Simulation summary

1. hexagonal barium palladium germanide (BaPd₂Ge) (P6₃/mmc), (112̄0) surface plane, t_film = 4.4 Å: HSE06 hybrid DFT (remark: doubtful: it includes the strain energy of another functional's geometry) surface energy σ 0.72 J/m2
2. (010)-oriented monoclinic La-Ag compound La₅Ag₄ surface (C2/m), t_film = 4.0 Å: GGA-PBEsol vacuum work function 2.82 eV
3. B3 beryllium sulfide, Br-for-S substitution, x_Br = 6.25%: PBE0 (remark: doubtful) total spin magnetic moment of the cell 0.250 μ_B, maximum local spin moment 0.012 μ_B
4. InSe2 (C2/m), sheet, 1 layer: HSE06+D3 calculated Eg (direct) 1.703 eV
5. tetragonal Y-Pt-Ni compound Y₃Pt₂Ni (P4/mmm): optB86b-vdW average DOS within approximately ±0.2 eV of the Fermi level 0.575 states/eV per atom
6. tetragonal gadolinium vanadate (GdVO₄) (I4₁/a), (001) surface plane, t_film = 8.5 Å: r2SCAN meta-GGA EA 4.31 eV
7. tetragonal LuB₂C₂ (P4/mbm): rev-vdW-DF2 average DOS within approximately ±0.4 eV of the Fermi level 0.156 states/eV per atom
8. rhombohedral Y-Hf-Zn compound Y₂Hf₃Zn₂ (R3m), Al-for-Zn substitution (next to 4 Hf, 4 Y and 3 Zn), substitution level 1/8: r2SCAN meta-GGA lattice constant a 4.970 Å, cell length c 22.04 Å, ⟨dNN⟩ (dopant site, 11-fold coordination) 3.120 Å, change in average atomic volume 0.341 %
9. tetragonal barium copper indium sulfide (BaCu₂InS₄) (I4̄2m), Ga-for-In substitution, substitution level 1/4: BEEF-vdW average DOS within approximately ±0.4 eV of the Fermi level 0.369 states/eV per atom
10. hexagonal cesium magnesium iodide (CsMgI₃) (P6₃/mmc), (101̄0) surface plane, t_film = 14.1 Å: HSE06 hybrid DFT calculated Eg (direct) 4.471 eV; vs measured: bulk CsMgI3 (CsNiCl3 type, P63/mmc): band gap = 4.8 eV (approximate value)
11. Zr6CuGaGe (P-6): GGA-PBEsol average DOS within approximately ±0.4 eV of the Fermi level 1.139 states/eV per atom, formation energy referenced to the P6̄2m phases of Zr₆CuGa₂ and Zr₆CuGe₂ -0.455 meV atom⁻¹
12. monoclinic Y-Zn-Al compound Y₃Zn₂Al₇ (C2/m), Lu-for-Y substitution (16-fold site), substitution level 1/9: r2SCAN meta-GGA lattice constant a 9.548 Å, b lattice parameter 5.510 Å, cell length c 9.136 Å, ⟨dNN⟩ (dopant site, 16-fold coordination) 3.259 Å, change in average atomic volume -0.491 %
13. 2H epsilon-gallium selenide, Ir-for-Se substitution (site 2 of 2), x_Ir = 6.25%: DFT-LDA calculated max. energy gap near EF 0.499 eV, calculated HOMO-LUMO gap 0.000 eV; vs measured: undoped GaSe (P-6m2): band gap = 2.0 eV (300 K)
14. (001)-oriented tetragonal W-Ir compound WIr₈ surface (I4/mmm), t_film = 7.7 Å: r2SCAN+SOC (remark: doubtful: it includes the strain energy of another functional's geometry) surface energy σ 3.36 J/m2
15. orthorhombic lanthanum aluminum silicide (La₂AlSi) (Amm2): PET-OMAD-S (machine-learned potential) (remark: without LO-TO splitting) maximum zone-center phonon frequency (no LO-TO splitting) 326 cm-1
16. Ni5Si (Cmmm), (010) surface, 5.1 Å film: r2SCAN meta-GGA surface energy σ 2.51 J/m2
17. orthorhombic strontium thioaluminate (SrAl₂S₄) (Cccm), Zn-for-Al substitution, substitution level 1/12: HSE06 hybrid DFT (remark: doubtful) total spin magnetic moment of the cell 0.500 μ_B, maximum local spin moment 0.121 μ_B
18. cubic calcium aluminum iron oxide (Ca₆AlFeO₂) (Fm3̄m): r2SCAN-L mean atomic volume 22.1 Å^3/atom
19. trigonal nickel diselenide (NiSe₂) (P3̄m1), sheet, 2L: TASK average DOS within approximately ±0.2 eV of the Fermi level 0.430 states/eV per atom
20. Na₃Ba₃As₂Bi, (10-10) film, ~7 Å thick, indexed on the ordered crystal's axes: optB88-vdW EA 2.28 eV
21. Pt3Ga (I4/mcm), (101) surface, 11.2 Å film: PET-OMat-S (machine-learned potential) surface energy σ 1.32 J/m2
22. PNO (Cc), As substituting for N, 6.25% As: HSE06 hybrid DFT lattice constant a 6.697 Å, b lattice parameter 6.715 Å, cell length c 4.636 Å, ⟨dNN⟩ (dopant site, 2-fold coordination) 2.171 Å, change in average atomic volume 3.074 %
23. hexagonal scandium monotelluride (ScTe) (P6₃/mmc), Au-for-Sc substitution, substitution level 1/16: r2SCAN meta-GGA average DOS within approximately ±0.4 eV of the Fermi level 0.641 states/eV per atom
24. monoclinic Cs₂Rb₄Au₆SbAs₃ (Pm): GGA-PBEsol formation energy from the elements -0.46 eV/atom